compound; symmetry; system; functional; calculated VBM–CBM gap [eV]; lab value
Sb2S3; C2/m, monoclinic; -; HSE06; 0.57; Sb2S3 (orthorhombic stibnite, Pnma): band gap = 1.7 eV (single crystal, optical absorption)
(0 1 0)-oriented Cu3Al surface; P21/m, monoclinic; 4.0 Å film; PBE+D3; 0.00; -
(0 1 0)-oriented ordered Sn0.5Ge0.5O2 surface; Cmmm, orthorhombic; 6.6 Å film; HSE06@PBE; 2.66; -
Sc2Ge2Sb2Te3Se5; Pm, monoclinic; -; rev-vdW-DF2; 0.00; -